Within PW91, trinickel boride in R-3c, #167 is found to have an atomic volume of 10.1 Å3/atom. As measured, Ni3B (Pnma) has a volume of 9.48 Å³/atom (293 K, diffraction).

ordered Sn0.5Ge0.5S0.25Se0.75 in Pm, #6 (uniaxial [100] strain of -1.2%) was studied in rev-vdW-DF2, where its atomic volume equals 24.8 Å3/atom.

VTaC2 in P4/mmm, #123 was studied in r²SCAN, where its atomic volume equals 10.2 Å3/atom.

Within PET-MAD-S 1.6 (machine-learned potential), SnSi5C6 in Pm, #6 (+1.5% (001) biaxial strain) is found to have an atomic volume of 11.6 Å3/atom.

LaRu2Cd2B in P4/mmm, #123 was studied in PET-MAD-S 1.6 (machine-learned potential), where its atomic volume equals 18.2 Å3/atom.

Within MACE-MPA-0 (machine-learned potential), LaIrSi3 in I4mm, #107 is found to have an atomic volume of 18.3 Å3/atom. As measured, it has a volume of 17.99 Å³/atom (diffraction).

Hf4ZrNbN6 in P3m1, #156 was studied in PET-OMat-S (machine-learned potential), where its atomic volume equals 11.6 Å3/atom.

Ta2TiC3 in C2/m was studied in CHGNet 0.3.0 (machine-learned potential), where its atomic volume equals 11.0 Å3/atom.

CoAlO3 in R-3, #148 (at p = 9 GPa) was studied in AM05, where its atomic volume equals 8.3 Å3/atom.

Within PBE, MoCoNiSi6 in I4mm, #107 (+1.5% (001) biaxial strain) is found to have an atomic volume of 14.2 Å3/atom.

Within r²SCAN, Heusler TiAlRu2 in Fm-3m, #225 is found to have an atomic volume of 13.9 Å3/atom.

ordered Cd0.25Zn0.75S0.5Te0.5 in Cmm2, #35 was studied in PET-OMAD-S (machine-learned potential), where its atomic volume equals 24.8 Å3/atom.

KTiOSe in Pmm2, #25 (+0.75% (100) biaxial strain) was studied in PBEsol, where its atomic volume equals 23.3 Å3/atom.

Within r²SCAN, ordered Mg1.5Zn1.5Al2N4 in C2, #5 (uniaxial [010] strain of +1.5%) is found to have an atomic volume of 11.2 Å3/atom.

MnP-type chromium phosphide was studied in PBEsol, where its atomic volume equals 11.7 Å3/atom. As measured, it has a volume of 12.47 Å³/atom (diffraction).

ordered Hf0.5Zr0.25Ti0.25O2 in P-42m, #111 (uniaxial [100] strain of +0.75%) was studied in PET-OMAD-S (machine-learned potential), where its atomic volume equals 10.6 Å3/atom.

Within PBE, ScTiC2 in R-3m, #166 (uniaxial [0001] strain of +1%) is found to have an atomic volume of 11.5 Å3/atom.

ordered InP0.25As0.5Sb0.25 in R3m, #160 was studied in GFN1-xTB (tight binding), where its atomic volume equals 29.1 Å3/atom.

Within PBE, W3MoGe2Si6 in C2/m (-3% biaxial strain in the (100) plane) is found to have an atomic volume of 13.4 Å3/atom.

Within PBE+D3(BJ), ordered W0.5Mo0.5SSe in P-6m2, #187 is found to have an atomic volume of 18.5 Å3/atom.

Na6SiWO8 in P2 (+0.5% biaxial strain in the (100) plane) was studied in PBEsol, where its atomic volume equals 11.8 Å3/atom.

Within EAM (force field), WCu in R-3m, #166 is found to have an atomic volume of 15.1 Å3/atom.

nickel monosilicide in Pmmn, #59 (uniaxial [010] strain of +2.4%) was studied in rev-vdW-DF2 (remark: doubtful: it relaxed to a cell whose proportions differ from the given one's by over 8%), where its atomic volume equals 11.7 Å3/atom. In experiments on unstrained NiSi (Pnma), the volume is 12.10 Å³/atom (diffraction).

Within PBEsol, zircon-type ScPO4 in I41/amd (-0.5% biaxial strain in the (001) plane) is found to have an atomic volume of 10.4 Å3/atom. In the lab, unstrained ScPO4 (I41/amd) shows a volume of 10.43 Å³/atom (diffraction).